Calculated properties

| Crystal | Symmetry | Case | measured | Functional | Remark | Top optical phonon [cm-1] |
|---|---|---|---|---|---|---|
| intermetallic CoRh3Sn8 | P422 | - | - | MACE-MPA-0 (machine-learned potential) | without LO-TO splitting | 184 |
| ordered In0.5Al0.5P | I-42d | +3% equibiaxial strain in (001) | - | DFT-PBEsol | without LO-TO splitting | 417 |
| ordered SnS0.25Te0.75 | R-3m | - | - | DFT-PBEsol | without LO-TO splitting | 184 |
| MgTiCuIn | P4mm | - | - | PET-OMat-S (machine-learned potential) | without LO-TO splitting | 237 |
| SnSi2Ge3 | Cm | -2% equibiaxial strain in (001) | - | GFN1-xTB (tight binding) | without LO-TO splitting | 428 |
| Mo2Co2PtNi | P4/mmm | on the lattice of Fe2Co2PtNi | - | DFT-HSE06 | without LO-TO splitting | 304 |
| ordered In0.25Ga0.75As | P3m1 | - | - | DFT-r2SCAN | without LO-TO splitting | 269 |
| ScHfTi2N4 (scandium hafnium titanium nitride) | P2/m | - | - | SevenNet-l3i5 (machine-learned potential) | without LO-TO splitting | 567 |
| BeZn3STe3 | R3m | - | - | DFT-r2SCAN | without LO-TO splitting | 473 |
| NiAs-type scandium monotelluride | - | -2% equibiaxial strain in (11-20) | - | DFT-HSE06 | without LO-TO splitting | 231 |
| intermetallic SrMgAu2Ga2 | P-3m1 | - | - | DFT-PBEsol | without LO-TO splitting | 228 |
| fluorite-type platinum dialuminide | Fm-3m | -3.6% strain along [001], no Poisson relaxation | - | HSE12s | without LO-TO splitting | 341 |
| Sr2ZnO2Cl2 | I4/mmm | - | - | HISS | without LO-TO splitting | 521 |
| ScTiAg4Al2 | P4/mmm | - | - | PET-OMat-S (machine-learned potential) | without LO-TO splitting | 254 |
| CsCl-type CsI | Pm-3m | at 1 GPa | CsI (Pm-3m) at ambient pressure: highest zone-centre phonon 63.71 cm⁻¹ (measured phonon dispersion) | DFT-r2SCAN | without LO-TO splitting | 69 |
| carbon disulfide | Cmce | P = 1.5 GPa | CS2 (Cmce) at ambient pressure: highest zone-centre phonon 1530 cm⁻¹ (ATR infrared) | DFT (LDA) | without LO-TO splitting | 1548 |